Simulation summary

PBE run on mercuric fluoride (Fm-3m), at 1.5 GPa finished: electron effective mass = 0.27 m_e
PBEsol run on Pb2SSe (P3m1) finished: D_calc = 6.559 g/cm^3, mean nearest-neighbor separation = 2.909 angstrom, unit cell dimension a = 5.037 angstrom, unit-cell edge length c = 6.053 angstrom, average nearest-neighbor distance at the 4-coordinate Pb site = 2.921 angstrom
LDA run on LaAuGe (P63mc), +1.5% biaxial strain in the (0001) plane finished: E_strain = 4.699 meV per atom, direction-averaged in-plane stress σip (positive for tension) = 2.341 GPa
PBEsol run on InVNAs (R3m) (remark: doubtful) finished: cell volume per atom = 17 Å^3/atom
LDA run on palladium ditelluride (P-3m1), -3% uniaxial strain along [11-20] finished: N(E) within ~0.2 eV of EF = 0.481 states/eV per atom, ⟨vF⟩ = 6.794 10⁵ m/s
HSEsol run on ilmenite-type MgSnO3 (R-3) finished: calculated energy band gap = 4.3 eV [measured: MgSnO3 (phase not stated): optical gap = 3.38 eV (film, direct allowed, spray-deposited from 1:1 Mg:Sn solution, annealed at 500 C, Tauc plot)]
PBE0 run on MgZnTe2 (P-4m2) finished: calculated minimum vertical band gap = 3.232 eV
mBJ run on Sc3InN4 (R-3m) finished: calculated energy band gap = 1.6 eV
PBE run on hexagonal lithium phosphide finished: direction-averaged hole mass mh (harmonic mean) = 0.648 m_e
PBEsol run on cubic perovskite potassium tantalate, at 5 GPa (remark: doubtful) finished: mean κ_lat (T = 300 K) = 18.00 W/(m·K), directionally averaged lattice thermal conductivity at 300 K without isotope scattering = 18.12 W/(m·K) [measured: KTaO3 (Pm-3m) at ambient pressure: thermal conductivity = 13.4 W/(m K) (300 K, 3-omega)]
AM05 run on B11 ZrAg (P4/nmm) finished: N(E) within ~0.2 eV of EF = 0.548 states/eV per atom, ⟨vF⟩ = 5.074 10⁵ m/s
PBEsol run on rock-salt BaSe (Fm-3m) finished: cell volume per atom = 35 Å^3/atom [measured: volume = 35.94 Å³/atom (diffraction)]
MACE-MPA-0 (machine-learned potential) run on ZrNbSi (P3m1) finished: compression modulus = 100 GPa
r2SCAN run on MgZnO2 (P3m1) finished: cell volume per atom = 12 Å^3/atom
PBEsol run on Ba2Mg4BiAs3 (Cm) finished: GH = 30.68 GPa, polycrystalline Young's modulus (Hill) = 74.89 GPa, frequency of the highest optical mode at Γ in the computed cell = 285.0 cm-1, E_mix (ref. BaMg2Bi2 and BaMg2As2, both P-3m1) = 22.20 meV per atom, Poisson's ratio (Voigt–Reuss–Hill average) = 0.221, longitudinal sound velocity vl (polycrystalline) = 4.238 km/s
LDA run on VCoSn (F-43m), on the lattice of NbCoSn finished: total magnetic moment per atom = 0.0 Bohr magnetons per atom